Simulation summary

| Formula | Space group | System | Method | Remark | Result | experiment |
|---|---|---|---|---|---|---|
| Pt$_2$Si | I4/mmm | (100) surface plane, 9.8 Å thick | DFT-PBEsol | - | work function 5.30 eV | Pt2Si (I4/mmm): work function 5.6 eV |
| ZrTaB4 | P6/mmm | neutral Ta vacancy, 24-atom cell | WC | - | density of states within about 0.4 eV of the Fermi level 0.130 states/eV per atom | - |
| rock-salt NaF | Fm-3m | - | vdW-DF-cx | - | longitudinal speed of sound in a polycrystal 5.500 km/s; transverse speed of sound in a polycrystal 3.339 km/s; elastic Debye temperature 466.8 K | longitudinal speed of sound 5.66 km/s (cubic, single crystal, 298 K), transverse speed of sound 3.33 km/s (cubic, single crystal, 298 K), Debye temperature 492 K (NaCl structure, 298 K, from elastic constants) |
| α-GeSe | Pnma | 2D form, 2 monolayers | DFT-PBE | - | ionization potential 4.51 eV | GeSe (orthorhombic (GeS-type, Pnma)): ionisation energy 5.47 eV (photoemission) |
| LiInSe2 | Pna21 | (010) surface, 8.4 Å film | HSE06@PBE | - | electron affinity 3.84 eV | - |
| LaNaOSe | R3m | (11$\bar{2}$0) surface plane, 6.0 Å thick | DFT-PBE | - | ionization potential 4.26 eV | - |
| In$_4$Se$_3$S | R3m | - | r²SCAN+rVV10 | - | mean electron mass 0.12 electron masses | - |
| Cu$_2$MoTi | Pmn2$_1$ | - | DFT-PBE | - | density of states within about 0.2 eV of the Fermi level 1.124 states/eV per atom | - |
| α-SnO | P4/nmm | - | DFT (LDA) | - | density of states within about 0.2 eV of the Fermi level 0.032 states/eV per atom | - |
| gahnite (Al$_2$ZnO$_4$) | - | neutral O vacancy defect, 28-atom supercell, referenced to the pure elements | PBEsol+D3(BJ) | doubtful: it includes the strain energy of another functional's geometry | defect formation energy 6.34 eV | - |
| ZnMgLi$_4$SiGeO$_8$ | Pm | - | DFT (LDA) | doubtful | hole mass (harmonic mean over directions) 2.761 m_e | - |
| NiPdSi$_2$ | Pmmn | (010) surface plane, 9.9 Å thick | DFT (r2SCAN) | - | work function 4.79 eV | - |
| AlGa$_3$As$_2$P$_2$ | Cm | (010) surface plane, 7.9 Å thick | HSE06@PBE | - | calculated band gap 1.84 eV | - |
| matlockite-type SrFCl | P4/nmm | S substituting for Cl, 1 in 8 | HSE06@PBE | - | calculated widest gap near the Fermi level 4.107 eV; calculated gap between filled and empty levels 1.961 eV; net spin moment of the cell 1 μB; largest spin moment on one atom 0.432 μB | - |
| GeSi$_2$N$_4$ | P2$_1$/m | (010) surface plane, 5.9 Å thick | PBE+D3 | - | electron affinity 4.41 eV | - |
| ZnCdMgO$_3$ | P3m1 | - | HSE06@PBE | - | calculated smallest direct gap 2.525 eV | - |
| GeSiO$_4$ | Cmmm | (010) surface plane, 9.3 Å thick | vdW-DF-cx | - | surface energy 1.54 J/m² | - |
| Ni$_2$SeS | P$\bar{6}$m2 | (11$\bar{2}$0) surface plane, 5.4 Å thick | DFT-PBE | - | surface energy 0.44 J/m² | - |
| Zn4SSeTe2 | Cm, monoclinic | - | SevenNet-l3i5 (machine-learned potential) | - | volume 25.5 Å³ per atom | - |
| Nb$_2$SiC | P4/mmm | (110) surface plane, 9.7 Å thick | DFT-PBE | - | density of states within about 0.2 eV of the Fermi level 0.522 states/eV per atom | - |
| PbTiBa$_2$O$_6$ | P4mm | neutral Ba vacancy defect, supercell size: 30 atoms | DFT-PBE | - | net spin moment of the cell 1.99 μB; largest spin moment on one atom 0.176 μB | - |
| delta′-Ti$_2$N | - | - | optB86b-vdW | - | density of states within about 0.2 eV of the Fermi level 0.438 states/eV per atom | - |
| Ge$_4$O$_2$SeTe | Pm | - | MS2 | doubtful: it includes the strain energy of another functional's geometry | energy of formation -0.53 eV per atom | - |
| wurtzite AlSb | P63mc | (11-20) surface, 6.5 Å film | DFT (r2SCAN) | - | surface energy 0.62 J/m² | - |
| In$_6$Au$_4$K | P$\bar{6}$m2 | - | DFT (r2SCAN) | - | lattice constant a 8.213 Å; lattice constant c 4.392 Å | a = 8.058 Å (293 K, X-ray diffraction) |
| SnScSbTe4 | - | sheet | LAK | doubtful | electron affinity 3.59 eV | - |
| TiSSe | P63mc | sheet, 4 layers | PBE+D3(BJ) | doubtful: the gap is so narrow that the bands may be crossed or inverted | calculated smallest direct gap 0.587 eV | - |
| MoTa$_3$W$_4$ | Pm | - | EAM (force field) | - | bulk modulus 257 GPa | - |
| CuAlSiSe4 | I-4 | neutral Cu-on-Si antisite, 35-atom cell | DFT (r2SCAN) | doubtful: the moment doesn't fit the electron count, so bands are partly filled on this k-mesh | net spin moment of the cell 1.25 μB; largest spin moment on one atom 0.227 μB | - |
| TaHfSi$_2$ | R$\bar{3}$m | - | MACE-MPA-0 (machine-learned potential) | - | bulk modulus 123 GPa | - |
| Hg$_3$Cd$_3$Se$_5$Te | P3m1 | neutral Se vacancy defect (site 3 of 5), 36-atom supercell, referenced to the pure elements | SevenNet-0+D3(BJ) (machine-learned potential) | - | defect formation energy 1.78 eV | - |
| In$_2$Cu$_3$Ag$_3$ | Pmm2 | - | WC | doubtful: it includes the strain energy of another functional's geometry | energy of formation 0.04 eV per atom | - |